Simulation summary

PBE+D3(BJ) gives NbMoS4 (space group P-6m2) a volume of 17.9 Å³/atom. CHGNet 0.3.0 (machine-learned potential) predicts that tetragonal Ag1 Cs1 F3 (space group I4/mcm) (ε_biax = +1.6% in the (001) plane) has a volume of 19.9 Å³/atom. When unstrained Ag1 Cs1 F3 (I4/mcm) is measured, the volume is 17.94 Å³/atom (diffraction).